Calculated properties

[EAM (force field)] AuPt [P4/mmm], -0.5% biaxial strain in the (110) plane: lowest Γ-point phonon frequency excluding acoustic modes (imaginary reported as negative) = 102.0 cm-1
[DFT-PBEsol] AsCaCdI [P-6m2]: crystal density = 4.388 g cm⁻³, mean nearest-neighbour (NN) spacing = 2.898 Å, a-axis lattice constant = 5.019 Å, lattice parameter c = 6.147 Å, mean I-site bond distance (CN = 5) = 2.968 Å
[DFT-PBE] CaHfO6RuSr [F-43m] (remark: doubtful): largest local spin magnetic moment μ_spin = 1.403 μB
[DFT-PBEsol] BST50 [P4mm], +0.8% uniaxial strain along [110]: E_strain = 0.556 meV atom⁻¹, uniaxial stress (+ tensile, − compressive) = 2.114 GPa
[DFT-PBEsol] H2KN [I-4]: crystal density = 1.191 g cm⁻³, mean nearest-neighbour (NN) spacing = 1.471 Å, a-axis lattice constant = 6.820 Å, lattice parameter c = 13.22 Å, mean distance between the K site and its first-shell neighbors = 3.015 Å [expt.: H2KN (P21/m): density 1.64 g/cm³ (298 K)]
[DFT-r2SCAN] MoSi6W2 [C222], +1.2% biaxial strain in the (100) plane (remark: without LO-TO splitting): maximum zone-center phonon frequency (no LO-TO splitting) = 408 cm-1
[rigid-ion Morse (force field)] high-temperature clinoenstatite (magnesium metasilicate), +2% uniaxial strain along [001]: E_strain = 2.577 meV atom⁻¹, uniaxial stress (+ tensile, − compressive) = 3.816 GPa
[MACE-MPA-0 (machine-learned potential)] CoPd [R-3m], -1% uniaxial strain along [0001]: E_strain = 1.319 meV atom⁻¹, uniaxial stress (+ tensile, − compressive) = -3.139 GPa
[r²SCAN+rVV10] C2TaZr [R-3m], -1.2% uniaxial strain along [0001]: density of states N(E) averaged over approximately E_F ± 0.2 eV = 0.260 states/eV per atom, avg. Fermi velocity v_F = 7.798 10⁵ m/s
[PBEsol+D3(BJ)-ATM] MgCl2 [P42/mnm]: low-frequency dielectric constant = 7.4
[PET-OMat-S (machine-learned potential)] C7Si [P-43m], +1.6% biaxial strain in the (001) plane: lowest Γ-point phonon frequency excluding acoustic modes (imaginary reported as negative) = 523.0 cm-1
[DFT-r2SCAN] CoFe2Pt [R3m]: magnetization M = 1.99 Bohr magnetons per atom
[r²SCAN+rVV10] ReSSe3W [P3m1], at 2 GPa: density of states N(E) averaged over approximately E_F ± 0.2 eV = 0.426 states/eV per atom, electron spin polarization in an energy window around E_F = 40.64 %, largest local spin magnetic moment μ_spin = 0.679 μB
[DFT-PBE] Al2AsSb [R3m] (remark: without LO-TO splitting): maximum zone-center phonon frequency (no LO-TO splitting) = 345 cm-1
[PBE0] AlIn2N6Sc3 [C2/m], +3% biaxial strain in the (001) plane: computed direct band gap = 3.776 eV
[PET-MAD-S 1.6+D3(BJ) (machine-learned potential)] C2InNb [P63mc], -4.5% biaxial strain in the (0001) plane: mean atomic volume = 14.7 Å³/atom
[SCAN] δ-tantalum nitride (remark: without LO-TO splitting): maximum zone-center phonon frequency (no LO-TO splitting) = 377 cm-1
[GFN1-xTB (tight binding)] MoSe4W [P-6m2], +0.8% biaxial strain in the (0001) plane (remark: doubtful: it relaxed to a cell whose proportions differ from the given one's by over 8%): E_strain = 1.358 meV atom⁻¹, half-trace of the in-plane stress tensor (compression negative) = 1.377 GPa
[DFT-PBEsol] zinc blende titanium carbide [F-43m]: mean atomic volume = 12.9 Å³/atom [expt.: TiC (Fm-3m): volume 10.13 Å³/atom (diffraction)]
[DFT-PBEsol] C40 chromium disilicide, +1.2% uniaxial strain along [0001]: mean atomic volume = 11.7 Å³/atom [expt.: unstrained CrSi2 (P6422): volume 12.02 Å³/atom (diffraction)]
[DFT (LDA)] CoNiO2 [P2/m], -1.2% biaxial strain in the (001) plane: a-axis lattice constant = 2.964 Å, b-axis length = 2.732 Å, lattice parameter c = 4.143 Å, crystal density = 7.406 g cm⁻³, mean nearest-neighbour (NN) spacing = 2.015 Å, shortest bond length from Co to its first coordination sphere = 2.015 Å
[SevenNet-0 (machine-learned potential)] SnSiO4 [F-43m]: compression modulus = 102 GPa
[WC] L10 FeNi, +0.5% biaxial strain in the (001) plane: magnetization M = 1.63 Bohr magnetons per atom [expt.: unstrained Fe0.5Ni0.5 (alloy, Fm-3m): saturation moment per atom 1.69 μB (experimental value quoted from Swartzendruber et al.)]
[DFT-PBE] MoO6W [P4/n], +1.5% biaxial strain in the (001) plane, other dimensions held: mean nearest-neighbour (NN) spacing = 1.825 Å, shortest bond length from W to its first coordination sphere = 1.749 Å, distance from W to its farthest first-shell neighbor = 1.922 Å
[MACE-MPA-0 (machine-learned potential)] cadmium metastannate [R32]: compression modulus = 138 GPa [expt.: CdSnO3 (phase not stated): bulk modulus 185 GPa]
[DFT-PBEsol] 4H-barium manganite, +1.5% biaxial strain in the (11-20) plane (remark: not the ground state): mean atomic volume = 12.8 Å³/atom [expt.: unstrained BaMnO3 (R-3m): volume 12.93 Å³/atom (diffraction)]
[PET-OMat-S (machine-learned potential)] CdSb4Zn [F222]: lowest Γ-point phonon frequency excluding acoustic modes (imaginary reported as negative) = 30.62 cm-1
[DFT-r2SCAN] S4Se2VW2, 2D sheet (remark: doubtful): WF = 5.52 eV
[rev-vdW-DF2] monoclinic barium bismuthate [C2/m] (remark: doubtful: it includes the strain energy of another functional's geometry): formation energy per atom = -2.05 eV atom⁻¹
[rSCAN] HfPtS4 [P2/m], on the lattice of HfPtSe4: computed direct band gap = 1.311 eV
[DFT-PBEsol] C4HfNbTa2 [Cm], -2.25% biaxial strain in the (001) plane: mean atomic volume = 10.9 Å³/atom
[DFT-PBEsol] wurtzite aluminum antimonide, -4.5% biaxial strain in the (0001) plane, other dimensions held: mean nearest-neighbour (NN) spacing = 2.584 Å, shortest bond length from Sb to its first coordination sphere = 2.584 Å, distance from Sb to its farthest first-shell neighbor = 2.617 Å